DFT results

1. tetragonal MgZnO$_{2}$ (#115), +1.5% equibiaxial strain in (001), other strain components zero: PBE lowest zone-center optical phonon frequency (negative if imaginary) 185.6 cm^-1, ε$_{∞}$ (isotropic average) 3.825
2. monoclinic Pb$_{6}$SiC$_{5}$ (#8): LDA N(E) within ~0.4 eV of E$_{F}$ 0.325 states/eV per atom
3. tetragonal K$_{2}$TaNbO$_{6}$ (#99), (001) biaxial strain, ε = +1.6%: PBE V/N 13.4 A^3/atom
4. rutile hafnium oxide, uniaxially strained by +3.6% along [100]: PBEsol V/N 12.4 A^3/atom; vs lab value: unstrained HfO2 (P21/c): volume = 11.53 Å³/atom (diffraction)
5. SnGeSe2 (R-3m), +1% biaxial strain in the (0001) plane: PBE V/N 25.7 A^3/atom
6. trigonal PbSi$_{5}$C$_{6}$ (#157): r²SCAN lowest zone-center optical phonon frequency (negative if imaginary) 163.9 cm^-1
7. aphthitalite (K$_{3}$NaS$_{2}$O$_{8}$), pressure: 10 GPa: PBE conduction-band effective mass 0.53 m₀
8. moissanite-6H (silicon carbide), initial space group P63mc, form 2: PBE ΔE (vs. P3m1 phase) -0.23 meV atom⁻¹
9. orthorhombic In$_{7}$GaP$_{4}$As$_{4}$ (#25), (001) biaxial strain, ε = +1.6%: PET-MAD-S 1.6 (machine-learned potential) V/N 26.7 A^3/atom
10. tetragonal iron selenide (FeSe) (#129): LDA (remark: doubtful) N(E) within ~0.2 eV of E$_{F}$ 0.747 states/eV per atom, ⟨v$_{F}$⟩ 2.531 10⁵ m/s
11. cubic LiPdAl$_{2}$ (#225): PBEsol N(E) within ~0.2 eV of E$_{F}$ 0.222 states/eV per atom, ⟨v$_{F}$⟩ 10.76 10⁵ m/s, direction-averaged ω$_{p}$ 7.130 eV, (ρλ)_avg over directions 10.72 10⁻¹⁶ Ω m²
12. Ga7AlN8 (Cm), -1% uniaxial strain along [010]: PBE conduction-band effective mass 0.18 m₀
13. WC-type chromium monocarbide: MACE-MPA-0 (machine-learned potential) V/N 8.2 A^3/atom
14. rhombohedral MgCd$_{2}$CuO$_{4}$ (#160): CHGNet 0.3.0 (machine-learned potential) elastic constant C$_{44}$ 13.00 GPa, VRH Poisson's ratio 0.405, polycrystalline longitudinal sound velocity 4.681 km/s, polycrystalline transverse sound velocity 1.872 km/s, Debye temperature Θ$_{D}$ from the average sound velocity 258.7 K
15. Cu4SnSiO8 (P2/m), +3% biaxial strain in the (001) plane, other dimensions held: PET-OMat-S (machine-learned potential) total energy per atom referenced to zero strain 17.84 meV atom⁻¹, average in-plane stress (tensile positive) 8.267 GPa
16. Ti7IrSi8 (Pm), -0.5% biaxial strain in the (001) plane: PBEsol longest center-to-vertex distance in the Ti coordination polyhedron 2.730 Å, out-of-plane strain ε$_{⊥}$ for the (001) orientation 0.540 %
17. orthorhombic PtCoB$_{2}$ (#31): LDA N(E) within ~0.2 eV of E$_{F}$ 0.402 states/eV per atom
18. orthorhombic W$_{2}$Ta$_{3}$ (#69), uniaxially strained by -2% along [100]: r2SCAN+D3(BJ) calculated band gap 0.00 eV
19. TiWO5 (Pmn21), +1% biaxial strain in the (001) plane, other dimensions held: HSEsol calculated band gap 2.56 eV
20. rhombohedral KO$_{3}$Br (#160): r²SCAN V/N 16.8 A^3/atom; vs lab value: volume = 16.95 Å³/atom (diffraction)
21. orthorhombic Sc$_{3}$Y$_{2}$N$_{5}$ (#71): PBEsol E$_{form}$ -1.92 eV/atom
22. orthorhombic Ag$_{3}$CuIn$_{4}$ (#25), (001) biaxial strain, ε = +1.5%: PBEsol N(E) within ~0.2 eV of E$_{F}$ 0.359 states/eV per atom
23. rhombohedral B$_{2}$NP (#160): PBE bulk modulus B$_{0}$ 213 GPa
24. tetragonal MgPbBi$_{2}$ (#123): PW91 calculated band gap 0.00 eV
25. trigonal LaNdO$_{3}$ (#156), (0001) biaxial strain, ε = +1.6%: LDA lattice parameter along the a axis 3.866 Å, cell parameter along the c axis 5.801 Å, density 7.324 g cm⁻³, average nearest-neighbour interatomic distance 2.353 Å, shortest O–neighbor distance in the first coordination shell 2.261 Å, longest center-to-vertex distance in the O coordination polyhedron 3.039 Å
26. rhombohedral Sn$_{2}$Si$_{3}$C$_{4}$Ge (#160): optB88-vdW E$_{form}$ 0.30 eV/atom
27. monoclinic TaSi$_{4}$C$_{5}$ (#8): GFN1-xTB (tight binding) bulk modulus B$_{0}$ 184 GPa
28. tetragonal SbAl$_{2}$NP$_{2}$ (#119): PET-OMAD-S (machine-learned potential) lowest zone-center optical phonon frequency (negative if imaginary) 50.53 cm^-1
29. rhombohedral Hg$_{2}$SeTe (#166), pressure: 1.5 GPa: PET-OMat-S (machine-learned potential) V/N 26.0 A^3/atom
30. rhombohedral Y$_{2}$ScInN$_{4}$ (#160): PET-OMat-S (machine-learned potential) lowest zone-center optical phonon frequency (negative if imaginary) 86.06 cm^-1
31. orthorhombic GeSiO$_{4}$ (#65): PBEsol ε$_{∞}$ (isotropic average) 3.886, long-wavelength index of refraction (isotropic average) 1.971
32. cubic LiAg$_{3}$O$_{2}$ (#224): PBEsol E$_{form}$ -0.21 eV/atom